Simulation summary

ordered TiSi0.5Ge0.5 in Pmmm, no. 47, +1.5% shear, axes [001] and [100] by r2SCAN meta-GGA => density of states within about 0.2 eV of the Fermi level 0.524 states/eV per atom, mean Fermi velocity 3.888 10⁵ m/s, energy relative to the unstrained cell 0.639 meV/atom, shear stress 0.890 GPa
Sn2Si4GeC in Pm, +3.38% shear strain between [001] and [010] by r2SCAN meta-GGA => density of states within about 0.2 eV of the Fermi level 0.083 states/eV per atom, energy relative to the unstrained cell 4.044 meV/atom, shear stress 1.835 GPa
SeO2 in Cc, no. 9 by DFT-LDA => volume 13.0 Å³ per atom; vs measured: SeO2 (P42/mbc): volume = 14.75 Å³/atom (286 K, diffraction)
Ti2PtNiSi2 in R3m, no. 160 by GGA-PBEsol (remark: doubtful) => static dielectric constant 25.9
Sr2NiPd in P63/mmc by MACE-MPA-0 (machine-learned potential) => shear modulus (Hill average) 12.88 GPa, Young's modulus (Hill average) 33.53 GPa, elastic constant C11 60.65 GPa, elastic constant C12 27.71 GPa, elastic constant C13 11.93 GPa, elastic constant C33 39.92 GPa
Ti3MoRu2 in P4/mmm by SevenNet-0 (machine-learned potential) => elastic constant C44 35.78 GPa, Poisson's ratio (Hill average) 0.402, longitudinal speed of sound in a polycrystal 5.625 km/s, transverse speed of sound in a polycrystal 2.282 km/s, elastic Debye temperature 311.3 K
Ba6Tc2N6O in R-3, no. 148 by PET-OMat-S (machine-learned potential) => bulk modulus 43 GPa
Y3RhAgPdGa3 in P-6, no. 174, -0.75% uniaxial strain parallel to [11-20] by r2SCAN meta-GGA => mean transverse strain 0.322 %
Sb3GaPAs3 in Cm, no. 8, lattice fixed to that of In3GaPAs3 by DFT-LDA => density of states within about 0.2 eV of the Fermi level 0.404 states/eV per atom
In5GaAlN7 in R3m, no. 160 by PET-MAD-S 1.6 (machine-learned potential) => volume 11.5 Å³ per atom
stannite Cu2CdGeSe4, +1% biaxial strain parallel to (001) by r2SCAN meta-GGA => volume 23.3 Å³ per atom
CdS in P63mc by MACE-MPA-0 (machine-learned potential) => volume 26.3 Å³ per atom; vs measured: CdS (F-43m): volume = 24.81 Å³/atom (diffraction)